Calculated properties

compound	symmetry	case	functional	remark	result	measured
gold	Fm-3m	at 6 GPa	PET-OMAD-S (machine-learned potential)	-	bulk modulus 197 GPa	Au (fcc, Fm-3m) at ambient pressure: bulk modulus 167 GPa (commercial purity)
CaMg2Sb2	P-3m1	-1.5% biaxial strain in the (0001) plane, other dimensions held	PBEsol	-	hole mass (harmonic mean over directions) 0.216 m_e; energy relative to the unstrained cell 4.641 meV/atom; mean in-plane stress, positive in tension -1.809 GPa	-
3R-calcium disilicide	R-3m	+2.4% uniaxial deformation along [11-20], cell otherwise fixed	PBEsol	-	calculated band gap 0.00 eV	unstrained CaSi2 (3-layer polytype, R-3m): band gap 0 eV (metallic, no gap)
zinc-blende silicon carbide	-	at 9 GPa	LDA	-	calculated band gap 1.28 eV	SiC (3C, F-43m) at ambient pressure: band gap 2.39 eV (298 K)
InAl	Fd-3m	-	RPBE+SOC	doubtful	mean Fermi velocity 12.35 10⁵ m/s	-
antifluorite lithium telluride	-	-	PBEsol+D3(BJ)	-	volume 21.1 Å³/atom	volume 22.93 Å³/atom (diffraction)
Cu3Sn	Pm-3m	-	PBEsol	-	density of states within about 0.2 eV of the Fermi level 0.282 states/eV per atom; mean Fermi velocity 10.91 10⁵ m/s; shear modulus (Hill average) 45.68 GPa; Young's modulus (Hill average) 122.7 GPa; elastic constant C11 177.0 GPa; elastic constant C12 106.8 GPa	Cu3Sn (Pmmn): shear modulus 41.69 GPa (293 K, from Young's modulus and Poisson's ratio measured in compression); Cu3Sn (ε): Young's modulus 133 GPa
full-Heusler LuPd2Sn	-	-	PBEsol	-	density 11.59 g/cm³; mean distance to the nearest neighbour 2.867 Å; lattice constant a 6.622 Å; mean distance from the Lu site to its 8 nearest neighbours 2.867 Å	a = 6.64 Å (polycrystal, powder X-ray diffraction)
TiIrAl2	I-4m2	-	r2SCAN	-	resistivity times mean free path, ρλ (in the basal plane) 24.12 10⁻¹⁶ Ω m²; resistivity times mean free path, ρλ (along c) 7.090 10⁻¹⁶ Ω m²	-
Ru4AlSi3	Im-3m	-	PET-OMAD-S (machine-learned potential)	-	volume 12.4 Å³/atom	-
zinc-blende boron arsenide	-	-3% (001) biaxial strain	PBE	-	hole mass (harmonic mean over directions) 0.226 m_e; energy relative to the unstrained cell 26.16 meV/atom; mean in-plane stress, positive in tension -10.16 GPa	-
TiMo2	I4/mmm	-	PET-MAD-S 1.6 (machine-learned potential)	-	shear modulus (Hill average) 73.40 GPa; Young's modulus (Hill average) 191.2 GPa; elastic constant C11 296.5 GPa; elastic constant C12 95.72 GPa; elastic constant C13 105.7 GPa; elastic constant C33 250.0 GPa	-
hexagonal diamond silicon	P63/mmc	at 4 GPa	SCC-DFTB (tight binding)	-	hole mass (harmonic mean over directions) 0.240 m_e	Si (phase not stated) at ambient pressure: hole mass 0.16 m_e (lowest hole mass)
GaAl3As4	I-42m	-	PBEsol	without LO-TO splitting	highest zone-center phonon 371 cm-1	-
potassium azide	R-3m	-	mBJ	-	electron effective mass 1.83 m_e	-
AuCu3-type YIn3	-	-	rev-vdW-DF2	-	lowest optical phonon at the zone centre (negative if imaginary) 91.91 cm⁻¹	-
LiGaAl	P63/mmc	-	PBE	doubtful: it includes the strain energy of another functional's geometry	formation energy -0.16 eV/atom	-
TiTaC2	P4/mmm	-	r2SCAN	-	volume 10.7 Å³/atom	-
TaWGe	P3m1	-	PBEsol	-	elastic constant C13 158.3 GPa; elastic constant C33 280.0 GPa; elastic constant C44 78.41 GPa; Drude plasma energy (mean over directions) 4.459 eV; Drude plasma energy (in the basal plane) 4.482 eV; Drude plasma energy (along c) 4.412 eV	-
otavite (cadmium carbonate)	-	-	HSE06	-	calculated band gap 4.72 eV	-
zinc-blende ZnS	F-43m	+2.25% shear strain between [001] and [110]	GW (G0W0@PBE)	-	calculated smallest direct gap 3.316 eV	unstrained ZnS (zincblende, F-43m): band gap 3.54 eV (300 K, direct)
TaWCo6	P-6m2	-	r2SCAN	-	density of states within about 0.2 eV of the Fermi level 0.879 states/eV per atom; shear modulus (Hill average) 148.8 GPa; Young's modulus (Hill average) 381.6 GPa; elastic constant C11 501.1 GPa; elastic constant C12 200.1 GPa; elastic constant C13 168.4 GPa	-
TiSiN	I-4m2	-	r2SCAN	-	formation energy -0.59 eV/atom	-
BaZn	Pm-3m	-	PET-OMat-S (machine-learned potential)	-	formation energy -0.18 eV/atom	-
SnSi3	P-4m2	[100] axis strained uniaxially by -0.8%	PBEsol	-	transverse speed of sound in a polycrystal 3.591 km/s; elastic Debye temperature 416.8 K	-
YAuGa	P63/mmc	-	PBE	-	density of states within about 0.2 eV of the Fermi level 0.480 states/eV per atom	-
Nb2Hf2C3	I4/mmm	-	PBEsol	-	resistivity at 300 K 50.4 μΩ cm	-
rock-salt titanium nitride	Fm-3m	at 6 GPa	r2SCAN	-	volume 9.3 Å³/atom	TiN (Fm-3m) at ambient pressure: volume 9.51 Å³/atom (diffraction)
zinc silicon nitride	P3m1	at 4.5 GPa	PBEsol	-	lowest optical phonon at the zone centre (negative if imaginary) 160.0 cm⁻¹; mean lattice thermal conductivity at 300 K 70.96 W/(m K); lattice thermal conductivity across the c axis at 300 K 78.69 W/(m K); lattice thermal conductivity along the c axis at 300 K 55.49 W/(m K); mean lattice thermal conductivity at 300 K with a single isotope of each element 83.43 W/(m K)	-
AgCu2Sn	P-6m2	-	PBEsol	-	elastic constant C44 25.42 GPa; Drude plasma energy (mean over directions) 8.138 eV; Drude plasma energy (in the basal plane) 8.275 eV; Drude plasma energy (along c) 7.857 eV; resistivity times mean free path, ρλ (mean over directions) 7.884 10⁻¹⁶ Ω m²; resistivity times mean free path, ρλ (in the basal plane) 7.821 10⁻¹⁶ Ω m²	-
NbMoCo6	P-6m2	-	r2SCAN	-	elastic constant C33 524.2 GPa; elastic constant C44 124.4 GPa; Poisson's ratio (Hill average) 0.283; longitudinal speed of sound in a polycrystal 6.858 km/s; transverse speed of sound in a polycrystal 3.775 km/s; elastic Debye temperature 556.5 K	-
CsCl-type AuZn	-	-	PBEsol	-	elastic constant C44 57.35 GPa; Drude plasma energy (mean over directions) 9.480 eV; resistivity times mean free path, ρλ (mean over directions) 8.157 10⁻¹⁶ Ω m²; Poisson's ratio (Hill average) 0.419	C44 54.52 GPa (single crystal, ultrasonic pulse echo)